Compound & Symmetry & Theory & Energy of formation [eV per atom] & lab value \\
\hline
LiMgPdSb & F$\bar{4}$3m & r2SCAN+rVV10 & -0.60 & - \\
ordered Mg$_{0.25}$Cd$_{0.75}$Cl$_{2}$ & R$\bar{3}$m & r2SCAN+rVV10 & -1.62 & - \\
half-Heusler NbCoSb & - & DFT (r2SCAN) & -0.20 & - \\
BiAsO4 & I41/amd & r2SCAN+D4 & -1.46 & BiAsO4 (phase not stated): formation enthalpy = -795.21 kJ/mol (298.15 K) \\
trimagnesium diborate & R$\bar{3}$c & DFT (r2SCAN) & -2.71 & - \\
trisodium orthovanadate & Pmn2$_{1}$ & DFT (r2SCAN) & -2.36 & Na3VO4 (phase not stated): formation enthalpy = -420.2 kcal/mol (298 K) \\
HoIrSi$_{3}$ & I4mm & DFT (r2SCAN) & -0.81 & - \\
Cd$_{3}$Sb$_{4}$O$_{12}$F$_{2}$ & R$\bar{3}$m & DFT (r2SCAN) & -1.67 & - \\
sulvanite-type Cu$_{3}$NbTe$_{4}$ & - & r2SCAN+D4 & -0.33 & - \\
Hg$_{2}$CdF$_{6}$ & I4/mmm & r2SCAN+rVV10 & -1.94 & - \\
Y$_{2}$MoTe$_{3}$O$_{12}$ & Pnma & r2SCAN+D4 & -2.24 & - \\
V$_{5}$Ge$_{3}$ & I4/mcm & DFT (r2SCAN) & -0.42 & formation enthalpy = -331.8 kJ/mol, or -0.4299 eV/atom (tetragonal, 298 K) \\
sodium metatantalate & R3c & DFT (r2SCAN) & -2.91 & NaTaO3 (orthorhombic perovskite, Pnma): formation enthalpy = -1378 kJ/mol (powder, 298 K, oxide melt solution calorimetry with thermochemical cycle) \\
Hf$_{2}$CN & P4/mmm & DFT (r2SCAN) & -1.56 & - \\
Ba$_{2}$Si$_{5}$N$_{8}$ & Pmn2$_{1}$ & DFT (r2SCAN) & -1.37 & - \\
caesium tin chloride & Pnma & r2SCAN+rVV10 & -1.72 & - \\